Computed values

GaB2P2Sb (P3m1) by HSE06 -> calculated energy gap 0.88 eV
titanium tin platinum sulfide (TiSnPtS$_6$) (R3), under biaxial strain of +2.4% in the (0001) plane, other dimensions fixed by HSE06+D3(BJ) -> calculated energy gap 1.03 eV
LaSc2In2N5 (Imm2), on the lattice of YSc2In2N5 by HSE06 -> calculated energy gap 1.71 eV
CaGeP$_2$O$_8$ (C2/m), lattice parameters set to SrGeP$_2$O$_8$ values by revTPSS -> calculated energy gap 4.43 eV
SrHfCu4Al2 (P-6m2) by HSE06 -> calculated energy gap 0.00 eV
KNaAl2Si2 (P4mm) by mBEEF -> calculated energy gap 0.00 eV
TeO$_2$ (tellurium(IV) oxide) (Fdd2), external pressure of 15 GPa by r²SCAN -> calculated energy gap 3.35 eV; vs lab value: TeO2 (P41212) at ambient pressure: optical gap = 3.5 eV
Mg$_2$HfZr$_3$In$_6$ intermetallic (I4mm), external pressure of 1.5 GPa by TM -> calculated energy gap 0.00 eV
Ag$_2$P$_2$O$_7$ (C2/m) by HSE06 -> calculated energy gap 0.53 eV
SrCuAlSi2 (I-4m2) by v2-sregTM -> calculated energy gap 0.00 eV
KAlSeS (C2) by PBEsol -> calculated energy gap 2.94 eV
AuAg5 (P-62m) by SCAN -> calculated energy gap 0.00 eV
Zr2SSeTe2 (R3m) by HISS -> calculated energy gap 1.02 eV
GaAl2P3 (P3m1) by r²SCAN -> calculated energy gap 1.87 eV
magnesium mercury zinc telluride (Mg$_2$Hg$_3$Zn$_3$Te$_8$) (P3m1) by optB88-vdW (remark: doubtful: the gap is so narrow that the bands may be crossed or inverted) -> calculated energy gap 0.11 eV
Mg$_2$SiO$_4$ (dimagnesium silicate) (Cmc2$_1$), external pressure of 5 GPa by PBE0 -> calculated energy gap 7.83 eV; vs lab value: Mg2SiO4 (forsterite, Pnma) at ambient pressure: band gap = 8.7 eV (300 K, normal-incidence specular reflectance)
Tl$_2$O (thallous oxide) (P$\bar{3}$m1) by r2SCAN+rVV10 -> calculated energy gap 0.63 eV
magnesium aluminum selenide (MgAl$_2$Se$_4$) (I$\bar{4}$2m) by QSGW -> calculated energy gap 4.06 eV
Ta$_3$Au intermetallic (P4/mmm) by MS2 -> calculated energy gap 0.00 eV; vs lab value: Ta3Au (A15, Pm-3n): band gap = 0 eV (a metal, no gap)
TiIrMgAl intermetallic (F$\bar{4}$3m), lattice parameters set to TiIrZnAl values by rVV10 -> calculated energy gap 0.88 eV
strontium aluminum telluride (SrAl$_2$Te$_4$) (I422) by TASK -> calculated energy gap 2.86 eV
PdAgO2 (P2/m) by Hartree-Fock -> calculated energy gap 10.02 eV
In$_2$S$_3$ (indium sulphide) (Imm2), uniaxial [100] strain of -1% by r²SCAN -> calculated energy gap 1.25 eV; vs lab value: unstrained In2S3 (β, I41/amd): band gap = 2.0 eV (direct)
BaBiO$_2$I (I4mm) by HSE06 -> calculated energy gap 2.92 eV
Al$_2$PSb (R3m), (10$\bar{1}$0)-plane biaxial strain: -3% by r2SCAN+rVV10 -> calculated energy gap 0.33 eV
LiGeF$_3$ (R3m) by MS2 -> calculated energy gap 4.83 eV
A15 Nb$_3$Sb, external pressure of 4 GPa by r²SCAN -> calculated energy gap 0.00 eV; vs lab value: Nb3Sb (Pm-3n) at ambient pressure: band gap = 0 eV (a metal, no gap)
NiIn$_2$ intermetallic (I4/mcm), lattice parameters set to IrIn$_2$ values by PBEsol -> calculated energy gap 0.00 eV
ZnCd$_4$S$_2$Se$_3$ (R3m), (0001)-plane biaxial strain: +1% by r²SCAN -> calculated energy gap 1.06 eV
CdI2-type vanadium(II) iodide (P$\bar{3}$m1) by HSE06+D3(BJ) -> calculated energy gap 3.51 eV
copper zinc chloride (Cu$_2$ZnCl$_4$) (P$\bar{4}$2m) by revTPSS -> calculated energy gap 1.38 eV
Sc3AlN4 (I4/mmm), -1% biaxial strain in the (001) plane by HSEsol -> calculated energy gap 1.30 eV